Calculated properties

When NaBiO2 (sodium bismuth oxide) in R-3m (+3% biaxial strain in the (10-10) plane) is calculated with DFT (PBE), the mean electron effective mass is 0.34 m_e.
We ran DFT (PBEsol) on CdZnSn4O10 (cadmium zinc tin oxide) in Amm2 (on the lattice of MgZnSn4O10) and found that its mean electron effective mass is 0.22 m_e.
When orthorhombic lanthanum scandium oxide in Pnma (-2% biaxial strain in the (001) plane) is calculated with DFT (PBE), the mean electron effective mass is 1.13 m_e.
We ran DFT (PBEsol) on Ge5SiN8 in I-4 (-1.2% biaxial strain in the (001) plane) and found that its mean electron effective mass is 0.26 m_e.
We ran DFT (PBEsol) on ScNbO4 in P-4m2 (remark: doubtful) and found that its mean electron effective mass is 0.60 m_e.
When an ultrathin sheet of Re2Se3S is calculated with DFT (PBEsol) (remark: doubtful), the mean electron effective mass is 1.09 m_e.
We ran WC on InGa4P5 (indium gallium phosphide) in Imm2 (+1.5% uniaxial strain along [100]) and found that its mean electron effective mass is 0.08 m_e.
We ran r2SCAN meta-GGA on Bi2Mg4BrCl in P2/m (remark: doubtful: the cells may differ in a second way, such as a distortion that only some of them made, so their differences needn't come from the stated change) and found that its mean electron effective mass is 0.10 m_e.
When α-Sr3P2O8 in R-3m is calculated with r2SCAN meta-GGA, the mean electron effective mass is 0.46 m_e.
When AlScGa4In2Se12 in P1 (+1.5% biaxial strain in the (010) plane) is calculated with RPBE, the mean electron effective mass is 0.18 m_e.
We ran DFT-LDA on Sr2ZrTiO6 in P4/mmm (at 10 GPa) and found that its mean electron effective mass is 0.51 m_e.
We ran DFT-LDA on an ultrathin sheet of HfZrS4 (hafnium zirconium sulfide) (+2% biaxial strain in its plane) (remark: doubtful) and found that its mean electron effective mass is 0.51 m_e.
When PbAl2TiO6 (lead aluminum titanium oxide) in I-42m (at 20 GPa) is calculated with DFT (PBEsol) (remark: doubtful), the mean electron effective mass is 1.37 m_e.
When MoWSeTe2S in P3m1 (+1.5% biaxial strain in the (0001) plane) is calculated with r2SCAN meta-GGA, the mean electron effective mass is 0.79 m_e.
When an ultrathin sheet of NbOBrI (+0.75% biaxial strain in its plane) is calculated with DFT (PBE), the mean electron effective mass is 0.70 m_e.
When Li2TaNbSe6 (lithium tantalum niobium selenide) in R3 is calculated with DFT (PBE), the mean electron effective mass is 0.62 m_e.
When BCTSe in Ama2 (-1% biaxial strain in the (001) plane) is calculated with DFT (PBE), the mean electron effective mass is 0.12 m_e.
We ran r2SCAN+D3(BJ) on BrF3 in Cmc21 and found that its mean electron effective mass is 1.44 m_e.
When corundum-type gallia (-1.6% biaxial strain in the (0001) plane) is calculated with DFT (PBEsol), the mean electron effective mass is 0.24 m_e. In the lab, Ga2O3 (alpha (corundum, rhombohedral), R-3c) shows an electron mass of 0.297 m_e (film, in the basal plane, infrared ellipsometry).
When CdZn3S4 in P3m1 (+3% biaxial strain in the (0001) plane) is calculated with mBJ, the mean electron effective mass is 0.29 m_e.
We ran rev-vdW-DF2 on ZrSn2S6 (zirconium tin sulfide) in C2/m and found that its mean electron effective mass is 0.72 m_e.
When cesium lead tribromide in Pm-3m (on the lattice of CsHgBr3) is calculated with DFT (PBE), the mean electron effective mass is 0.16 m_e.
We ran DFT (PBEsol) on Cu4In3AlO8 (copper indium aluminum oxide) in C2/m (+0.75% biaxial strain in the (001) plane) and found that its mean electron effective mass is 0.50 m_e.
We ran DFT (PBE) on HfGe3O8 in Immm (remark: doubtful) and found that its mean electron effective mass is 0.25 m_e.